Simulation summary

Formula, Space group, System, experimental value, Functional, Remark, Theoretical band gap [eV]
cubic SnMn3N, Pm-3m, with the lattice vectors of Mn3GaN, -, SCAN, -, 0.00
Pt3TeSSe4, -, "2D slab, -0.8% uniaxial strain along the shortest lattice vector", -, HSE06@PBE, -, 1.51
cubic SnCs2Br6, Fm-3m, with the lattice vectors of Cs2SnCl6, -, HSEsol, -, 2.09
tetragonal AuBr, I4_1/amd, at 4 GPa, -, AM05, -, 1.01
W3MoS3Se5, P3m1, -2% uniaxial strain along [11-20], -, PBE, -, 0.36
tetragonal GaLiBa2O4, P4/mmm, with the lattice vectors of Ba2LiInO4, -, PBEsol, -, 1.15
orthorhombic ordered Ge0.25Si0.75O2, Cmmm, -, -, r2SCAN, -, 4.69
t-HfO2, -, uniaxial [001] strain of +1%, unstrained HfO2 (amorphous): band gap = 5.7 eV (electron energy loss spectroscopy), PBE, -, 4.59
α-InCuSe2, -, "+2.4% [110] uniaxial strain, lateral dimensions fixed", unstrained InCuSe2 (I-42d): band gap = 1.04 eV (298 K), PBE+D4, -, 0.00
tetragonal ordered GaP0.5Sb0.5, P-4m2, "P-4m2 site ordering, fraction of unlike pairs = 17%", -, HSE06@PBE, -, 0.75
cubic ordered Sn0.125Si0.875, P-43m, "(001) biaxial strain, ε = -1%", -, PBE0, -, 1.47
AgPtAu2, P-6m2, -, -, PBE, -, 0.00
rhombohedral ordered Mg0.25Zn0.75S0.75Se0.25, R3m, "+1.5% [1-100] uniaxial strain, lateral dimensions fixed", -, PBE+D3(BJ), -, 1.59
orthorhombic GaCuAsCl, I2_12_12_1, -, -, MS2, -, 0.35
zinc-blende InAs, F-43m, "+2.4% biaxial strain in the (111) plane, other dimensions held", "unstrained InAs (cubic, F-43m): band gap = 0.36 eV (300 K)", B3PW91, "doubtful: the step to a band edge, which was taken from another method's bands, may not hold here", 0.45
trigonal Mg2PBr, P3m1, -, -, PBEsol+D3(BJ), -, 1.73
orthorhombic ordered AgGaSe0.5Te1.5, Pmm2, at 4.5 GPa, -, r2SCAN, -, 0.00
monoclinic ordered Sb2SeS0.5Te1.5, Cm, "(010) biaxial strain, ε = +4.5%", -, rSCAN, -, 0.00
tetragonal ordered Hf0.5Zr0.5N, P4/mmm, "(001) biaxial strain, ε = -3%", -, LDA, -, 0.00
rhombohedral Ta3Zr2N5, R-3m, -, -, HSE06, -, 0.00
hexagonal NbMg14Na, P-6m2, "(11-20) biaxial strain, ε = -1.5%", -, PBE, -, 0.00
Mg2ZnO3, P-6m2, +2.4% uniaxial strain along [1-100], -, PBEsol, -, 1.71
1T-RhTe2, -, -, "RhTe2 (Pa-3): band gap = 0 eV (a metal, no gap)", r2SCAN, -, 0.00
Zn3PAs, P-6m2, -, -, PBEsol, -, 0.00